Calculated properties

## Ca₂Ga₃Al (space group Cm, No. 8)
r2SCAN+D3(BJ) results
electronic density of states near the Fermi level (within about 0.2 eV): 0.289 states/eV per atom

## CsInW₂O₈ (space group P-3m1, No. 164)
PET-OMat-S (machine-learned potential) results
V/N: 22.1 Å^3/atom

## BaPdInSn₂ (space group I4mm, No. 107)
rev-vdW-DF2 results
V/N: 27.2 Å^3/atom

## Pd₅ZnSe (space group P4/mmm, No. 123)
hybrid DFT (HSE06) results
electronic density of states near the Fermi level (within about 0.2 eV): 0.192 states/eV per atom

## YSF (space group Pnma)
DFT-PBEsol results
V/N: 20.0 Å^3/atom
measured: YSF (P63/mmc): volume 19.75 Å³/atom (diffraction)

## V2Mn3Al (space group Cmmm), +0.8% uniaxial strain along [100]
PBEsol+DMFT results
computed Eg: 0.00 eV

## V₂IrC (space group R3m, No. 160), -0.5% [11-20] uniaxial strain
DFT (r2SCAN) results
electronic density of states near the Fermi level (within about 0.2 eV): 0.501 states/eV per atom
avg. Fermi velocity vF: 3.222 10⁵ m/s
E_strain: 0.361 meV/atom
σ (uniaxial, tension positive): -2.209 GPa

## Fe₃RuAl₈ (space group Immm, No. 71)
DFT (r2SCAN) results
polycrystalline shear wave velocity: 4.989 km s⁻¹
θD from the mean sound velocity: 700.6 K

## In₃Al₂As₅ (space group I-4m2, No. 119)
PET-OMat-S (machine-learned potential) results
direction-averaged lattice contribution to the thermal conductivity at 300 K: 12.92 W m-1 K-1
lattice contribution to the thermal conductivity normal to the c axis at 300 K: 15.28 W m-1 K-1
isotopically pure lattice thermal conductivity κ_pure at 300 K, averaged over x, y and z: 12.93 W m-1 K-1

## La₂RhSe (space group P4/mmm, No. 123)
PBEsol+DMFT results
largest screened d-shell local moment in the paramagnetic phase: 0.000 Bohr magnetons
max. d-shell μ_inst: 1.174 Bohr magnetons
quasiparticle mass renormalisation: 1.017

## TiRuPdGa (space group I-4m2, No. 119)
DFT (r2SCAN) results
V/N: 14.3 Å^3/atom

## BaSrAlTaO₆ (space group F-43m, No. 216)
hybrid DFT (HSE06) results
computed Eg: 5.12 eV

## In₇As₂Sb₅ (space group R3m, No. 160)
DFT-PBEsol results
incompressibility: 45 GPa

## RbIrSe₂ (space group R-3m, No. 166)
WC results
harmonic mean of the directional hole effective masses: 0.759 m_e

## Tl₂BaCd₂O₄ (space group C2/m, No. 12)
hybrid DFT (HSE06) results
V/N: 20.9 Å^3/atom

## CuAgGaBO₄ (space group I-4, No. 82)
DFT-PBEsol results
remark: without LO-TO splitting
maximum zone-center phonon frequency (no LO-TO splitting): 865 cm⁻¹